First-principles data

MgTl2SnS4 (I-42m), neutral Sn vacancy, 32-atom cell | HSE12s+SOC (remark: doubtful: the cell's symmetry or starting geometry may have kept it from a lower structure) | computed max. energy gap near E_F 1.149 eV | computed ε(lowest unoccupied) − ε(highest occupied) 0.000 eV
trigonal lanthanum yttrium lutetium oxide La2Y3LuO9 (#156), Li_i⁰, periodic cell with 45 atoms | HSE (remark: doubtful: the moment doesn't fit the electron count, so bands are partly filled on this k-mesh) | computed max. energy gap near E_F 4.549 eV | computed ε(lowest unoccupied) − ε(highest occupied) 0.000 eV | net spin magnetic moment per cell 0.500 Bohr magnetons | largest atomic spin magnetic moment 0.041 Bohr magnetons
PdGeSe3 (C2/m), I substituting for Se (site 1 of 3), 1 in 18 | mBEEF | computed max. energy gap near E_F 1.151 eV | computed ε(lowest unoccupied) − ε(highest occupied) 0.000 eV
chalcopyrite AlLiTe2 | GGA-PBEsol | computed max. energy gap near E_F 2.249 eV | computed ε(lowest unoccupied) − ε(highest occupied) 2.249 eV
rhombohedral scandium indium sulfide ScIn3S6 (#146) | HSE | computed max. energy gap near E_F 2.343 eV | computed ε(lowest unoccupied) − ε(highest occupied) 2.343 eV
rhombohedral rubidium yttrium indium chloride RbYIn2Cl6 (#146), S_Cl (site 2 of 2), 1/24 substitution | HSE | computed max. energy gap near E_F 1.964 eV | computed ε(lowest unoccupied) − ε(highest occupied) 1.004 eV | net spin magnetic moment per cell 1 Bohr magnetons | largest atomic spin magnetic moment 0.369 Bohr magnetons
Y3Sc2GaN6 (Cm), neutral Sc-on-Y antisite (site 3 of 3), 36-atom cell | HSE | computed max. energy gap near E_F 1.721 eV | computed ε(lowest unoccupied) − ε(highest occupied) 1.721 eV
Li4HF3 (Pm-3m) | evGW0@r2SCAN | computed max. energy gap near E_F 11.66 eV | computed ε(lowest unoccupied) − ε(highest occupied) 11.66 eV
tetragonal ordered Cs0.75Rb0.25Br (#139) | HSE06+SOC | computed max. energy gap near E_F 5.258 eV | computed ε(lowest unoccupied) − ε(highest occupied) 5.258 eV
MgZn3S2Te2 (P3m1), neutral Te vacancy (site 2 of 4), 48-atom cell | r2SCAN+D4 | computed max. energy gap near E_F 0.556 eV | computed ε(lowest unoccupied) − ε(highest occupied) 0.556 eV
tetragonal barium strontium gold oxide Ba4SrAu2O8 (#139), Ba_i⁰, periodic cell with 30 atoms | MS-B86bl (remark: doubtful: the run may have ended in a false, metastable or unconverged electronic or spin state) | computed max. energy gap near E_F 1.490 eV | computed ε(lowest unoccupied) − ε(highest occupied) 0.024 eV
trigonal BaP2S8Ti (#147) | r2SCANh+SOC | computed max. energy gap near E_F 1.513 eV | computed ε(lowest unoccupied) − ε(highest occupied) 1.513 eV
monoclinic ordered In0.375Al0.625P0.125As0.875 (#8), Ge_Al (site 2 of 5), 1/15 substitution | HSE (remark: doubtful) | computed max. energy gap near E_F 0.742 eV
monoclinic silver cadmium aluminum telluride AgCdAlTe3 (#8), Na_Cd, 1/6 substitution | HSE | computed max. energy gap near E_F 1.275 eV | computed ε(lowest unoccupied) − ε(highest occupied) 0.000 eV
cinnabar-type HgSe (#154), Bi_Hg, 1/12 substitution | HSE | computed max. energy gap near E_F 0.928 eV | computed ε(lowest unoccupied) − ε(highest occupied) 0.000 eV; vs observed: undoped HgSe (F-43m): band gap = 0.0 eV (zero-gap material)
CdSnO3 (P21/m), Sb substituting for Sn, 1 in 6 | GGA-PBEsol | computed max. energy gap near E_F 0.638 eV | computed ε(lowest unoccupied) − ε(highest occupied) 0.000 eV; vs observed: undoped CdSnO3 (perovskite): band gap = 3.0 eV
trigonal MgS2TeZn2 (#156), Mg_Zn⁰ (next to 1 S and 3 Te), periodic cell with 54 atoms | AM05 | computed max. energy gap near E_F 0.712 eV | computed ε(lowest unoccupied) − ε(highest occupied) 0.712 eV
monoclinic AuCsSe2Te (#15), V_Te⁰, periodic cell with 30 atoms | PBE0 | computed max. energy gap near E_F 2.511 eV | computed ε(lowest unoccupied) − ε(highest occupied) 2.511 eV
orthorhombic ordered Cd0.5Zn0.5Se0.5Te0.5 (#24) | HSE | computed max. energy gap near E_F 1.568 eV | computed ε(lowest unoccupied) − ε(highest occupied) 1.568 eV
tetragonal strontium lead oxide Sr4PbO5 (#79), V_Pb⁰, periodic cell with 40 atoms | mTASK (remark: doubtful) | computed max. energy gap near E_F 2.389 eV
4H-S2Sn (#186) | GW (G₀W₀@r2SCAN) | computed max. energy gap near E_F 2.312 eV | computed ε(lowest unoccupied) − ε(highest occupied) 2.312 eV; vs observed: band gap = 2.22 eV (4-layer polytype, optical absorption)
triclinic niobium oxide Nb2O5 (#2), Ga_Nb, 1/8 substitution | r2SCANh (remark: doubtful) | computed max. energy gap near E_F 1.819 eV; vs observed: undoped Nb2O5 (U3O8 type): band gap = 3.3 eV
K2PbZrSe4 (P2/m) | BLYP | computed max. energy gap near E_F 0.465 eV | computed ε(lowest unoccupied) − ε(highest occupied) 0.465 eV
monoclinic ordered In0.5Al0.5P0.875As0.125 (#3), Sn_P (site 3 of 5), 1/14 substitution | HSE (remark: doubtful) | computed max. energy gap near E_F 0.620 eV | net spin magnetic moment per cell 1 Bohr magnetons